Simulation summary

When cubic perovskite SrTiO$_{3}$ (under 6 GPa) is calculated with TPSS, the electron band mass is 0.55 mₑ. In experiments on SrTiO3 (Pm-3m), the electron mass is 1.5 mₑ (a cyclotron mass, at a low temperature, by quantum oscillations, on electron-doped single crystals).

When Ti2Si3C5 (P3m1) is calculated with PBE (remark: doubtful), the electron band mass is 0.93 mₑ.

We ran PBE on Ge3Si3N8 (Cc) and found that its electron band mass is 0.38 mₑ.

We ran rev-vdW-DF2 on Ba2ZrTiO6 (P4/mmm) (at 4 GPa) (remark: doubtful) and found that its electron band mass is 0.67 mₑ.

We ran PBE on tetragonal ordered Ge$_{0.1}$Si$_{0.9}$ (I-4, tetragonal) (using the SnSi$_{9}$ cell parameters) (remark: doubtful) and found that its electron band mass is 0.27 mₑ.

We ran PBE+D3(BJ) on 2H-WSSe (P63mc) (+1% biaxial strain in the (0001) plane) and found that its electron band mass is 0.51 mₑ.

When monoclinic C1 Ge7 Si8 (C2, monoclinic) is calculated with GFN1-xTB (tight binding), the electron band mass is 0.22 mₑ.

We ran PBEsol on orthorhombic La2 Ni1 O4 (Fmmm, orthorhombic) ((110) biaxial strain, ε$_{∥}$ = +2.4%, ε$_{⊥}$ = 0) (remark: doubtful: the gap is so narrow that the bands may be inverted) and found that its electron band mass is 0.56 mₑ.

We ran PBEsol on a two-dimensional (2D) nanosheet of S1 Se1 Zr1 (remark: doubtful) and found that its electron band mass is 0.40 mₑ.

When trigonal Al3 As1 P2 (P3m1, trigonal) is calculated with LDA, the electron band mass is 0.32 mₑ.

When monoclinic H2 K1 O3 P1 Te1 (Cm, monoclinic) (uniaxial strain ε = +1.2% along [010]) is calculated with SCAN, the electron band mass is 0.65 mₑ.

We ran LDA on rhombohedral ordered LiTa$_{0.5}$Nb$_{0.5}$O$_{3}$ (R-3, rhombohedral) (uniaxial strain ε = -2.4% along [0001]) and found that its electron band mass is 0.59 mₑ.

We ran PBE+SOC on orthorhombic As1 Ca1 I1 Mg1 (Pmm2, orthorhombic) and found that its electron band mass is 0.21 mₑ.

We ran PBE on Rb2ScAgBr6 (Fm-3m) and found that its electron band mass is 0.52 mₑ.

When monoclinic ordered Sc$_{0.75}$In$_{0.25}$N (C2/m, monoclinic) is calculated with PBE, the electron band mass is 0.48 mₑ.

We ran PBE on tetragonal O6 Pb1 Sr1 Ti2 (I-42m, tetragonal) ((001) biaxial strain, ε$_{∥}$ = +1%, ε$_{⊥}$ = 0) (remark: doubtful) and found that its electron band mass is 0.62 mₑ.